{"compound": "intermetallic YFeNiPt3", "space_group": "No. 187", "method": "SevenNet-0 (machine-learned potential)", "remark": "doubtful: the cell and its end members may not have kept one structure", "ΔH_mix relative to YFeNi4 (P-6m2) and YFePt4 (P-6m2) [meV atom⁻¹]": -43.45}
{"compound": "tin zirconium fluoride SnZrF6", "space_group": "No. 13", "method": "rev-vdW-DF2", "mean interlayer spacing ⟨d⟩ [Å]": 5.182}
{"compound": "SnGe5N8", "space_group": "Pm", "method": "RPBE", "remark": "doubtful: it includes the strain energy of another functional's geometry", "formation enthalpy [eV per atom]": 0.27}
{"compound": "SnBiSbTe4", "space_group": "R3m", "system": "sheet, 1 layer", "method": "DFT (LDA)", "E_vac − E_CBM [eV]": 4.57}
{"compound": "SbVSe4", "space_group": "No. 187", "system": "Cl dopant on a Se site (Cl_{Se}) (next to 3 Sb), x_Cl = 6.25%", "method": "PBE+D3(BJ)", "unit-cell edge length a [Å]": 3.478, "lattice parameter c [Å]": 12.79, "average of the 3 shortest interatomic distances from the doping site [Å]": 2.886, "volume change per atom [%]": 0.214}
{"compound": "theta-Al2O3", "space_group": "No. 12", "method": "DFT-PBEsol", "remark": "doubtful: it includes the strain energy of another functional's geometry", "formation enthalpy [eV per atom]": -3.02, "lab value": "Al2O3 (corundum, R-3c): formation enthalpy -1670 kJ/mol (293 K)"}
{"compound": "MgCdS2", "space_group": "P3m1", "system": "(11-20) surface, 6.1 Å film", "method": "DFT-PBEsol", "VBM depth below vacuum [eV]": 6.21}
{"compound": "NiBr2", "space_group": "R-3m", "system": "sheet, 3 layers", "method": "LDA (VWN)", "net magnetization [μB per atom]": 0.67}
{"compound": "MoSeTe", "space_group": "P-6m2", "system": "Nb substituting for Mo (next to 6 Se), 1 in 8", "method": "MACE-MPA-0 (machine-learned potential)", "remark": "doubtful: it includes the strain energy of another functional's geometry", "ΔE_sub [eV]": -0.55}
{"compound": "MoCrCN", "space_group": "No. 187", "method": "PET-OMat-S (machine-learned potential)", "Voigt–Reuss–Hill shear modulus [GPa]": 213.1, "VRH-averaged elastic modulus E [GPa]": 529.8, "c11 [GPa]": 552.7, "c12 [GPa]": 186.2, "c13 [GPa]": 215.2, "c33 [GPa]": 814.9}
{"compound": "Cd2PCl", "space_group": "P3m1", "method": "DFT-r2SCAN", "unit-cell edge length a [Å]": 4.328, "lattice parameter c [Å]": 6.916, "theoretical density [g/cm^3]": 4.310, "mean nearest-neighbour distance [Å]": 2.541, "min. internuclear distance [Å]": 2.443}
{"compound": "NbMnGe", "space_group": "P-62m", "method": "DFT (LDA)", "unit-cell edge length a [Å]": 6.379, "lattice parameter c [Å]": 3.506, "theoretical density [g/cm^3]": 8.890, "mean nearest-neighbour distance [Å]": 2.457, "min. internuclear distance [Å]": 2.347, "lab value": "a = 6.54, c = 3.631 Å (diffraction)"}